First-principles data

With DFT (PBEsol), we obtain for Ga₃PAs₂(100) (Imm2) (7.9 Å thick film) a calculated VBM–CBM gap of 0.98 eV.
Calculations on the neutral In_Ga defect in InGaAl₂O₆ (R3) (cell size N_atoms = 40) with DFT (PBEsol) yield a mean outward relaxation of the nearest neighbours around the defect of 0.105 Å and a largest displacement of a host atom of 0.149 Å.
Calculations on a two-dimensional structure of trigonal antimony(III) iodide (2-layer) with DFT-LDA yield a hole conductivity effective mass (directional harmonic mean) of 1.742 m_e.
With r2SCAN+SOC, we obtain for a neutral Si vacancy (site 6 of 7) in TaW3GeSi7 (Cm) (36-atom cell, from the pure elements) (remark: doubtful: it includes the strain energy of another functional's geometry) an E_form of 2.81 eV.
Calculations on the neutral Vac_As defect (site 2 of 3) in ordered InP₀.₅As₀.₅ (Pm) (24-atom simulation cell, with respect to the elemental phases) with DFT (PBE) (remark: doubtful: it includes the strain energy of another functional's geometry) yield an E_form of 1.83 eV.
Calculations on ordered InSb₀.₅As₀.₅ (P4̄m2) with DFT (PBE) yield an average volume per atom of 33.0 Å^3/atom.
Calculations on a sheet of Ga2TeSe (R3m) (1 layer) with HSE06 hybrid DFT (remark: doubtful) yield an electron affinity χ of 3.45 eV.
With SCAN, we obtain for the Sb_S defect in silver(I) sulfide (Cmcm) (site fraction 1/8) (remark: doubtful) a net spin magnetic moment per cell of 0.001 Bohr magnetons and a largest atomic spin magnetic moment of 0.000 Bohr magnetons.
With HSE06@PBE, we obtain for a two-dimensional structure of lead dibromide (Cmce) (2-layer) a calculated VBM–CBM gap of 3.45 eV. When bulk PbBr2 (Pnma) is measured, the optical gap is 3.97 eV (8 K, polarized reflectance).
With DFT (PBEsol), we obtain for a (110)-cut slab of zinc(II) sulfide (~10 Å thick, outermost S replaced by Se) an electron affinity χ of 3.58 eV.
With HSE06 hybrid DFT, we obtain for the neutral Vac_S defect in a sheet of tungsten disulphide (cell size N_atoms = 36) a calculated largest Eg near the Fermi energy of 1.888 eV and a calculated HOMO-LUMO gap of 1.888 eV.
With DFT (PBE), we obtain for the Mg_Cu defect in InCu₃O₂ (R3̄m) (site fraction 1/12) an a-axis length of 6.000 Å, a c lattice constant of 9.747 Å, a ⟨dNN⟩ (dopant site, 2-fold coordination) of 1.922 Å and a lattice volume change on a per-atom basis of 1.011 %.
Calculations on the neutral Vac_Zr defect in ordered Hf₀.₇₅Zr₀.₂₅N (Cmmm) (biaxial ε∥ = +0.75% in (001) ({110} in cubic indices), 32 atoms/cell) with DFT (PBEsol) yield a mean outward relaxation of the nearest neighbours around the defect of 0.047 Å and a largest displacement of a host atom of 0.078 Å.
Calculations on the (111) surface of Co (Fm-3m) (10.2 Å film) with DFT (PBE) yield an average nearest-neighbour interatomic distance of 2.448 Å, a z_max − z_min of the slab's atomic positions of 8.056 Å and a separation of the closest pair of atoms of 2.439 Å.
Calculations on Ga₂AlP₂As(112̄0) (P3m1) (7.9 Å thick film) with DFT-LDA yield an electron affinity χ of 4.40 eV.
Calculations on BaSrZnTeO₆ (F4̄3m) with revTPSS yield an average volume per atom of 13.2 Å^3/atom.